First-principles data

Crystal; Space group; System; Theory; Remark; Magnetic moment per atom [Bohr magnetons per atom]; experiment
AuCrO2; R-3m; -; BEEF-vdW; not the ground state; 0.75; -
TiO3; R-3m; -; DFT (r2SCAN); doubtful; 0.50; -
RbNiAsF6; P3; on the lattice of RbNiSbF6; DFT (LDA); -; 0.22; -
IrAu2; I4/mmm; -; optB88-vdW; -; 0.11; -
B2 TiCo; Pm-3m; +2.25% shear strain between [001] and [110]; r²SCAN+rVV10; -; 0.43; -
L21 MnPd2Sn; -; -; hybrid DFT (HSE06); -; 1.13; saturation moment per atom 1.05 μB
Gd2N; R-3m; -; DFT-PBEsol; -; 4.95; -
VGaF6; R-3; under biaxial strain of +2.25% in the (0001) plane; DFT-PBEsol; -; 0.25; -
MnPd5; P-62m; +4.5% [1-100]/[11-20] shear strain; vdW-DF2; not the ground state; 0.84; -
LaCo2In2B; P4/mmm; -; DFT-PBEsol; -; 0.23; -
Cs2NiPdCoS4; C2/m; -; N12; -; 0.11; -
ScNiF6; R-3; at 3 GPa; r²SCAN+rVV10; -; 0.38; -
CoPt2Ni2; I4mm; -; hybrid DFT (HSE06); -; 0.99; -
Fe2Ni3Au; P4/mmm; -; MS-PBEl; -; 1.28; -
V2Co3; I4/mmm; under 4 GPa; DFT-PBEsol; -; 0.36; -
rhombohedral LaFeO3; -; -; BEEF-vdW; -; 0.68; LaFeO3 (orthorhombic perovskite, Pnma): saturation moment per atom 0.0088 μB (single crystal, in a saturating field, weak ferromagnetic moment of canted antiferromagnet, bulk)
Fe3N2; I4/mmm; +1.5% strain along the [100] axis, no transverse cell relaxation; DFT (r2SCAN); not the ground state; 0.00; -
Mg3VO4; P2/c; -3.6% biaxial strain in the (100) plane, other dimensions held; r²SCAN0; -; 0.00; -
MnSe; R-3m; -; sX-LDA; -; 0.00; -
L12 Mn3Ge; -; under uniaxial strain of +2.4% in the [001] direction; SCAN+rVV10; -; 2.23; unstrained Mn3Ge (D0_22, I4/mmm): saturation moment per atom 0.23 μB (298 K, composition Mn3.4Ge)
Sr2LaFeO6; Fm-3m; -; HSEsol; not the ground state; 0.30; -
Cu2NiSiS4; I-42m; -; hybrid DFT (HSE06); not the ground state; 0.25; -
Mn2CoIn; P4mm; -; DFT (r2SCAN); doubtful: a reported test of magnetic order or of stability may not show what is said of it; 2.18; Mn2CoIn (F-43m): saturation moment per atom 0.475 μB (polycrystal, 5 K, SQUID)
rutile VO2; -; under biaxial strain of +0.75% in the (110) plane; hybrid DFT (HSE06); -; 0.33; -